* Ba4Ru3O10 (Cmce): PBE+D3 μ_spin(Ru) 0.78 Bohr magnetons [measured: ordered moment 1 μB (for Ru, roughly, the largest, on the Ru at the trimers' ends)]
* B2 RuGa: vdW-DF2 μ_spin(Ru) 0.00 Bohr magnetons
* RuO2 (P42/mnm): optB88-vdW μ_spin(Ru) 0.00 Bohr magnetons
* layered perovskite Sr2RuO4 (I4/mmm): B3LYP μ_spin(Ru) 1.01 Bohr magnetons
* 9R-BaRuO₃ (#166): RPBE μ_spin(Ru) 0.80 Bohr magnetons